Calculated properties

Within hybrid DFT (HSE06), Ge1 Mg1 P2 (space group P-4m2) (-1.5% [100] uniaxial strain) is found to have a V/N of 22 Å3/atom.
Within PET-OMAD-S (machine-learned potential), Ta2InC (space group R3m) is found to have a G_VRH of 90.75 GPa, a VRH Young's modulus of 231.8 GPa, a stiffness matrix element C11 of 288.7 GPa, a stiffness matrix element C12 of 99.70 GPa, a stiffness matrix element C13 of 123.4 GPa and a stiffness matrix element C33 of 289.5 GPa.
Within LDA+U, Ba1 Co1 O8 S2 (space group C2/m) is found to have a V/N of 13 Å3/atom.
C2 Hf3 In2 Zr1 (space group P3m1) was studied in hybrid DFT (HSE06), where its calculated energy band gap equals 0.0 eV.
Within DFT-PBEsol, C1 Hf1 N5 Ti5 (space group P3m1) is found to have a stiffness matrix element C33 of 508.8 GPa, a stiffness matrix element C44 of 221.3 GPa, an isotropic Poisson ratio (VRH) of 0.224, a longitudinal acoustic velocity (polycrystalline average) of 8.776 km s⁻¹, a speed of sound (shear waves, polycrystal) of 5.236 km s⁻¹ and a Debye characteristic temperature from elastic data of 807.4 K.
Within PET-OMat-S (machine-learned potential), Y3Sc2AlN6 (space group P3m1) is found to have a bulk modulus B_0 of 174 GPa.
Within MS-B86bl, BaCaMo4O8 (space group Amm2) is found to have a calculated energy band gap of 0.0 eV.
Within rMS-RPBEl, orthorhombic PtGe is found to have a V/N of 16 Å3/atom. Experimentally, PtGe (Pnma) has a volume of 16.08 Å³/atom (diffraction).
Within OFR2, Cu1 Ir7 (space group Fm-3m) (remark: doubtful) is found to have a N(E) within ~0.2 eV of E_F of 1.355 states/eV per atom.
Within HISS, Al3 Ni2 Ta1 (space group Cmmm) (same cell size and shape as Ti2TaAl3) is found to have a N(E) within ~0.2 eV of E_F of 0.396 states/eV per atom.
Within DFT (LDA), Ir1 Mg1 Ru1 Ta1 (space group F-43m) is found to have a bulk modulus B_0 of 248 GPa.
Cd1 S1 Te3 Zn3 (space group R3m) was studied in DFT (r2SCAN), where its a-axis lattice constant equals 8.529 Å, its lattice parameter c equals 10.54 Å, its theoretical density equals 5.429 g/cm3 and its average distance from each atom to its closest neighbor equals 2.516 Å.
Within rSCAN, Al3 As4 Bi1 Ga2 In1 Sb1 (space group Cm) (remark: doubtful: it includes the strain energy of another functional's geometry) is found to have a ΔH_f of -0.3 eV per atom.
Within hybrid DFT (HSE06), Ti6PtIn (space group Pm-3) is found to have a N(E) within ~0.2 eV of E_F of 0.595 states/eV per atom.
Within DFT-PBEsol, Fe1 K1 La2 O6 (space group R-3) is found to have a m_h* (harmonic average over directions) of 1.967 m0, a G_VRH of 23.89 GPa, a VRH Young's modulus of 63.92 GPa, a stiffness matrix element C11 of 150.8 GPa, a stiffness matrix element C12 of 56.33 GPa and a stiffness matrix element C13 of 16.12 GPa.
Within DSH, O3 Pd1 Sr1 (space group P63mc) is found to have a calculated energy band gap of 4.7 eV.
Within PET-MAD-S 1.6 (machine-learned potential), Au1 Ge2 Li1 (space group P-6m2) is found to have a ΔH_f of 0.4 eV per atom.
Cs2PdS2 (space group Immm) was studied in DFT-PBEsol, where its V/N equals 28 Å3/atom.
Within DFT-PBEsol, Ce3 Hg4 Sr1 (space group Im-3m) is found to have a net magnetization of 0.4 μB per atom.
Within DFT (LDA), beta-CsSiH3 is found to have a G_VRH of 6.08 GPa, a VRH Young's modulus of 16.05 GPa, an isotropic Poisson ratio (VRH) of 0.319, a longitudinal acoustic velocity (polycrystalline average) of 2.773 km s⁻¹ and a speed of sound (shear waves, polycrystal) of 1.429 km s⁻¹.
CaMg3La2 (space group P4/mmm) was studied in DFT (r2SCAN), where its N(E) within ~0.4 eV of E_F equals 0.903 states/eV per atom and its maximum zone-centre phonon frequency ω_max of the modelled cell equals 204.7 1/cm.
Co5 Ni2 Pt1 (space group I4/mmm) was studied in DFT (LDA), where its net magnetization equals 1.2 μB per atom.
Ag2 V3 (space group Fmmm) was studied in rev-vdW-DF2, where its N(E) within ~0.4 eV of E_F equals 0.847 states/eV per atom.
Within DFT-PBEsol, Ga2 Mg3 O6 (space group R3m) is found to have an electron band mass of 0.28 m0.